Computed values

LiAuH₂S₂ (Pm)
functional: HSE06@PBE
calculated energy gap: 1.7 eV

MnAu₉Cu₂ (P4/mmm), under 5 GPa
functional: PET-OMat-S (machine-learned potential)
volume: 16 A^3/atom

Sr₂Sc₂O₅ (P4/mmm)
functional: SCAN+rVV10
enthalpy of formation: -3.5 eV atom⁻¹

La₂Dy₂Ge₂O (I4/mmm)
functional: PBEsol
volumetric mass density: 7.649 g cm⁻³
mean nearest-neighbour distance: 2.660 Å
length of lattice vector a: 4.537 Å
lattice constant c: 16.12 Å
avg. NN distance at the Dy site (2 neighbors): 2.268 Å

Ta₅Ga₃ (I4/mcm), ε_biax = -0.8% in the (110) plane
functional: r2SCAN
length of lattice vector a: 10.20 Å
lattice constant c: 5.055 Å
volumetric mass density: 14.07 g cm⁻³
mean nearest-neighbour distance: 2.652 Å
shortest bond length from Ga to its first coordination sphere: 2.527 Å
longest Ga–X distance (X = first-shell neighbor): 2.931 Å
measured: unstrained Ta5Ga3 (I4/mcm): a = 10.22, c = 5.112 Å (single crystal, 293 K, single-crystal X-ray diffraction)

Fe₂PdMn₆ (C2/m)
functional: r2SCAN
remark: not the ground state; doubtful
net spin moment: 0.3 μ_B/atom

SrLa₂SnO₆ (R3̄)
functional: r2SCAN
volume: 16 A^3/atom

SrSnO₃ (Imma), +3.6% strain applied along the [010] axis
functional: PBEsol
volume: 14 A^3/atom
measured: unstrained SrSnO3 (Pnma): volume 13.13 Å³/atom (diffraction)